Simulation summary

With PBEsol+D3(BJ), we obtain for RbBr in Pm-3m (+2% biaxial strain parallel to (001)) a static εr of 7.0. Experiment gives unstrained RbBr (NaCl type, Fm-3m) a static permittivity of 4.86.
Calculations on ordered Sn0.5Ge2.5N4 in Pm with PET-MAD-S 1.6 (machine-learned potential) (remark: without LO-TO splitting) yield a highest phonon wavenumber at q = 0 (without LO–TO splitting) of 935 1/cm.
With PBE+D3(BJ), we obtain for ordered Sn0.5Ge0.5STe in Pm (at a pressure of 6 GPa) a mean atomic volume of 21.7 Å³/atom.
With PBEsol, we obtain for WNiAl10 in P312 a calculated E_gap of 0.00 eV.
Calculations on ordered W0.5Mo0.5N in Imm2 (under uniaxial strain of -1.2% in the [010] direction) with PBEsol yield an electronic density of states near the Fermi level (within about 0.4 eV) of 0.537 states/eV per atom.
Calculations on AgCu4 in C2/m (+2% biaxial strain parallel to (100)) with r2SCAN yield an electronic density of states near the Fermi level (within about 0.2 eV) of 0.297 states/eV per atom, an energy relative to the unstrained structure of 2.438 meV/atom and an average in-plane stress (tensile positive) of 1.292 GPa.
With PBE+D3, we obtain for GaAlP2 in P3m1 (-1.5% uniaxial strain along [11-20]) a harmonic mean of the directional hole effective masses of 0.316 mₑ, an energy relative to the unstrained structure of 1.917 meV/atom and an applied uniaxial stress (σ > 0 for tension) of -1.979 GPa.
With PBEsol, we obtain for rutile HfO2 in P42/mnm (started as rutile) a mean atomic volume of 12.3 Å³/atom. Measurements on HfO2 (P21/c) find a volume of 11.53 Å³/atom (diffraction).